DFT results

- LiNiMnO<sub>4</sub> [#74]: Boltzmann equation in r2SCAN+U (remark: without scattering by spins) ratio of κ<sub>ph</sub> along the most conductive direction to that along the least conductive (300 K, Boltzmann equation, r²SCAN+U) 1.44, lattice thermal conductivity along the least conductive direction at 300 K (BTE, r2SCAN+U) 16.45 W/(m K), average lattice thermal conductivity at 300 K (r2SCAN+U) 20.34 W/(m K)
- InSbO<sub>4</sub> [#13]: r2SCAN volume per atom 12.1 Å³/atom
- Ba<sub>2</sub>ThS<sub>6</sub> [#137], gap: G0W0: r2SCAN+rVV10 with the gap of G0W0@r2SCAN, with independent particles largest principal static electronic refractive index n(0) 2.27, single-oscillator energy E<sub>0</sub> 7.3 eV
- CsHg2Cl5 [P21/m]: r2SCAN, of the electrons alone, at long wavelengths refractive index anisotropy (Δn) 0.138, optical refractive index 1.841
- Ca<sub>4</sub>LaTe<sub>5</sub> [#87]: r2SCAN+rVV10, with independent particles imaginary refractive index k of the film at 193 nm 1.94, thin-film refractive index (n) at λ = 193 nm 1.89
- MnGaSbO<sub>5</sub>(011) surface [#55]: r2SCAN+U valence band maximum below the vacuum level 6.47 eV
- Zr<sub>2</sub>Zn(001) surface [#139]: r2SCAN+rVV10 vacuum work function 4.16 eV
- Li<sub>5</sub>YS<sub>4</sub> [#71]: HSE06 calculated direct gap E<sub>g</sub>^dir 3.50 eV
- Y<sub>2</sub>Ni<sub>3</sub>In<sub>5</sub> [#36]: r2SCAN formation energy from the elements -0.44 eV atom⁻¹
- SnSb<sub>2</sub>Te<sub>4</sub>(0001) surface [#166]: r2SCAN+rVV10 valence band maximum below the vacuum level 5.07 eV
- SrCaSi [#62]: AMSET without the carriers' screening of phonons (r2SCAN's bands fitted to HSE06's, with spin-orbit coupling) μ<sub>p</sub> at 900 K from AMSET 5 cm2/V·s, AMSET power factor S²σ at optimal hole doping at 900 K 5.4 μW/(cm K²), thermoelectric power from AMSET for 10¹⁹ holes/cm³ at 900 K 434 μV/K, peak p-type ZT at 900 K with an assumed lattice thermal conductivity 0.41, second-best-axis μ<sub>p</sub> at 900 K computed with AMSET 4 cm2/V·s, Fröhlich scattering rate for holes in the pristine material at 900 K 311.9 per ps
- Ta<sub>3</sub>Nb<sub>7</sub> [#12]: r2SCAN compression modulus 184 GPa
- Sr3PtZn3 [C2/m]: r2SCAN ratio of the second-largest to the largest principal plasma energy 0.89, planar-surface α<sub>s</sub> 38 %, visible light transmission (VLT) at 200 nm film thickness 0.00 %, plasmonic quality factor −ε<sub>1</sub>/ε<sub>2</sub> at 555 nm 0.44, power reflection coefficient at 555 nm 52 %, polarization-dependent reflectance difference (555 nm) 14 points
- Ni<sub>2</sub>FeTi<sub>3</sub>(PO<sub>4</sub>)<sub>6</sub> [#146]: r2SCAN+U compression modulus 139 GPa
- Tl<sub>2</sub>CdSnTe<sub>4</sub> [#121], gap: own, wavelength: 589, thickness: 500: r2SCAN with independent particles and HSEsol's gap variation of the optical absorption onset with polarisation 0.34 eV, α at λ = 589 nm 17.79 per μm, theoretical maximum solar cell efficiency for a film 500 nm thick 12.1 %, IPA optical dielectric constant 11.92
- L12 VRh<sub>3</sub>: r2SCAN volume per atom 13.4 Å³/atom; vs expt.: volume 13.55 Å³/atom (diffraction)